| crystal | symmetry | case | method | calculated band gap [eV] | measured |
|---|---|---|---|---|---|
| damiaoite (PtIn2) | - | (311)-oriented surface, film thickness 9.6 Å | r2SCAN+SOC | 0.00 | - |
| Bi2Te3 (bismuth telluride) | R3m, rhombohedral | two-dimensional structure, N = 2 layers | GW (G0W0@r2SCAN) | 1.05 | Bi2Te3 (rhombohedral tetradymite, R-3m): band gap 0.14 eV (film, 10 layers, 300 K, ARPES) |